Computed values

Q: What does DFT (PBEsol) give for Zn₃SeTe₂ in Imm2?
A: The m_e* is 0.08 mₑ.

Task: estimate the DFT (PBEsol) result for an atomically thin sheet of NbWS₄.
Answer: work function φ 5.92 eV

In experiments on Cs2NaFeF6 (Fm-3m), the volume is 16.68 Å³/atom (diffraction).
Task: estimate the DFT (PBEsol) result for Cs2NaFeF6 in Fm-3m.
Answer: atomic volume 16.5 Å³ per atom

Task: estimate the rigid-ion Morse (force field) result for TiGe₂O₆ in C2.
Answer: bulk modulus K 5 GPa

Task: estimate the PET-OMat-S (machine-learned potential) result for Ni4Bi3AsP4 in P1.
Answer: formation enthalpy -0.11 eV atom⁻¹

Q: What does DFT (PBE) give for an In-on-Hg substitution (site 2 of 3) in CdHg₂Te₃ in P2 (1 in 8)?
A: The calculated occupied-unoccupied gap is 0.000 eV.

Task: estimate the DFT (PBEsol) result for an O-on-N substitution (next to 6 Nb) in Nb₂WCN₂ in P3m1 (1 in 8).
Answer: ΔE_sub -1.20 eV

Task: estimate the vdW-DF-C09 result for the ordered PbS₀.₂Se₀.₄Te₀.₄ (112̄0) surface in R3m (8.8 Å film).
Answer: calculated min. direct gap 1.103 eV

Q: What does r2SCAN meta-GGA give for an atomically thin sheet of Ge₂SiH?
A: The conduction band minimum below the vacuum level is 3.50 eV.

Task: estimate the PET-OMat-S (machine-learned potential) result for Ni2PAs in P-6m2.
Answer: C44 54.93 GPa

Task: estimate the r2SCAN meta-GGA result for MgIn₂Sn in Cmmm.
Answer: largest normal-mode wavenumber at the simulation cell's Brillouin-zone center 179.2 cm^-1

Task: estimate the PET-OMAD-S (machine-learned potential) result for the (010) surface of Si2C in C2221 (3.7 Å film).
Answer: surface energy γ 1.05 J/m²

Q: What does DFT (PBEsol) give for the (111) surface of NiSi2 in Fm-3m (18.7 Å film)?
A: The surface energy γ is 1.24 J/m².

Task: estimate the PBE+D3(BJ) result for neutral Si on the C site (site 3 of 3) in Si₂CGe in Cm (36-atom cell).
Answer: average DOS within approximately ±0.4 eV of the Fermi level 0.116 states/eV per atom

Q: What does DFT (PBEsol) give for the ScZnAlO₄ (112̄0) surface in R3m (8.0 Å film)?
A: The conduction band minimum below the vacuum level is 2.85 eV.

Q: What does DFT (PBE) give for Y₂ScGaAlN₅ in Cm (remark: doubtful: it includes the strain energy of another functional's geometry)?
A: The formation enthalpy is -1.17 eV atom⁻¹.

Task: estimate the rev-vdW-DF2 result for neutral interstitial Te in α-molybdenum ditelluride (24-atom cell, Mo-rich) (remark: doubtful).
Answer: formation energy E_f 4.26 eV

Experimentally, VPd3 (I4/mmm) has a volume of 14.34 Å³/atom (diffraction).
Task: estimate the WC result for D022 VPd₃.
Answer: atomic volume 14.1 Å³ per atom

Q: What does AM05 give for ordered In₀.₅Al₀.₅P₀.₅As₀.₅ in Cc?
A: The calculated maximum bandgap in the neighbourhood of the Fermi energy is 1.288 eV and the calculated occupied-unoccupied gap is 1.288 eV.

Q: What does DFT (PBEsol) give for spinel MgIn2O4 in Fd-3m?
A: The atomic volume is 13.1 Å³ per atom.

Q: What does DFT (PBE) give for the cubic magnesium stannide (111) surface (7.9 Å film)?
A: The surface energy γ is 0.44 J/m².

Task: estimate the rigid-ion Morse (force field) result for CuAl₅O₈ in Pmna.
Answer: atomic volume 8.4 Å³ per atom

Q: What does r2SCAN meta-GGA give for the CoCu (112̄0) surface in R3̄m (7.5 Å film) (remark: doubtful: it includes the strain energy of another functional's geometry)?
A: The surface energy γ is 2.17 J/m².

Task: estimate the PET-MAD-S 1.6 (machine-learned potential) result for a neutral F interstitial in CdIn2Se4 in P-42m (28-atom cell, from the pure elements).
Answer: formation energy E_f -2.21 eV

Q: What does r2SCAN+SOC give for the (110) surface of ScInN2 in P4/mmm (6.9 Å film) (remark: doubtful: it includes the strain energy of another functional's geometry)?
A: The surface energy γ is 1.17 J/m².

Q: What does DFT (PBEsol) give for TaMo₅ in P4/mmm?
A: The average DOS within approximately ±0.4 eV of the Fermi level is 0.555 states/eV per atom.

Task: estimate the DFT-LDA result for PtSeTe in P3m1 (remark: doubtful: it includes the strain energy of another functional's geometry).
Answer: formation enthalpy -0.28 eV atom⁻¹

Q: What does MACE-MPA-0 (machine-learned potential) give for Sr4Pd8As4BiSbP2 in I4mm?
A: The atomic volume is 21.0 Å³ per atom.

Task: estimate the r2SCAN+D3(BJ)-ATM result for the ordered Ta₀.₅Nb₀.₅Se₄ (110) surface in P422 (16.7 Å film).
Answer: work function φ 4.07 eV

Q: What does DFT (PBE) give for ordered Sn₀.₁₂₅Ge₀.₇₅Si₀.₁₂₅ in P3m1?
A: The average DOS within approximately ±0.4 eV of the Fermi level is 0.073 states/eV per atom.

Task: estimate the DFT-LDA result for an atomically thin sheet of Bi₂SSeTe in R3m (3 layers) (remark: doubtful).
Answer: E_vac − E_VBM 4.92 eV

Task: estimate the DFT (PBEsol) result for an atomically thin sheet of Si₄H (with Br for the outermost H).
Answer: E_vac − E_VBM 5.09 eV